Calculated properties

With PET-OMAD-S (machine-learned potential), we obtain for Ga2BAs2Sb (P3m1) a lowest optical phonon at the zone centre (negative if imaginary) of 23.55 cm⁻¹.

Calculations on Sr2Pt6Si (strontium platinum silicide) (C2/m) (+3% axial strain in the [100] direction) with DFT (PBEsol) yield a volume of 18 Å³/atom.

Calculations on Ag3BiO4 (silver bismuth oxide) (P-43m) with DFT (PBEsol) yield a lowest optical phonon at the zone centre (negative if imaginary) of -25.98 cm⁻¹.

Calculations on Sc4AlN5 (scandium aluminum nitride) (I4/m) with DFT (PBEsol) yield a theoretical band gap of 0.2 eV.

Calculations on Zr3Ru3Si2Ge (P-62c) with HSE06 hybrid DFT (remark: doubtful: it includes the strain energy of another functional's geometry) yield a formation energy of -1.1 eV/atom.

With r²SCAN+D3(BJ), we obtain for Ca2Ir4InGe3 (calcium iridium indium germanide) (P-4m2) (-3.6% axial strain along [001] at fixed cross-section) a theoretical band gap of 0.0 eV.

With DFT (PBEsol), we obtain for SmInTeSe (R3m) a formation energy of -1.0 eV/atom.

Calculations on Nb6C5N (P-31m) with r2SCAN meta-GGA yield a lattice constant a of 5.356 Å, a lattice constant c of 5.366 Å, a density of 7.865 g/cm³, a mean distance to the nearest neighbour of 2.227 Å, a shortest distance from C to its first shell of neighbours of 2.221 Å and a longest distance from C to its first shell of neighbours of 2.243 Å.

Calculations on AuBGeS4 (I-4) with DFT (PBEsol) yield an elastic Debye temperature of 264.1 K.

Calculations on Hf3ZrSe3Te5 (P3m1) (under 3 GPa pressure) with HSE06+D3(BJ) yield a density of states within about 0.4 eV of the Fermi level of 0.151 states/eV per atom.

Calculations on intermetallic Zr4Ti2NbBi (Amm2) with MACE-MPA-0 (machine-learned potential) yield a formation energy of 0.0 eV/atom.

As measured, PdCoO2 (R-3m) has a band gap of 0 eV (a metal, no gap). Calculations on delafossite PdCoO2 with N12 yield a theoretical band gap of 0.0 eV.

Calculations on Sr8RuPtO12 (strontium ruthenium platinum oxide) (R-3) with HSE06 hybrid DFT yield a theoretical band gap of 2.0 eV.

Calculations on C28H14I2N4 (P-1) with rVV10 yield a shear modulus (Hill average) of 6.24 GPa, a Young's modulus (Hill average) of 16.47 GPa and a Poisson's ratio (Hill average) of 0.320.

With PBEsol+DMFT, we obtain for Mn5Ga2C3 (manganese gallium carbide) (R-3m) (cell parameters taken from Ti5Ga2C3) a largest lasting moment of a d shell in the paramagnet of 2.160 μB and a largest instantaneous moment of a d shell of 2.780 μB.

With HSE06 hybrid DFT, we obtain for ScAgTe2 (scandium silver telluride) (P3m1) a theoretical smallest direct gap of 1.828 eV, a shear modulus (Hill average) of 16.07 GPa, a Young's modulus (Hill average) of 43.44 GPa, an elastic constant C11 of 71.97 GPa, an elastic constant C12 of 32.63 GPa and an elastic constant C13 of 37.94 GPa.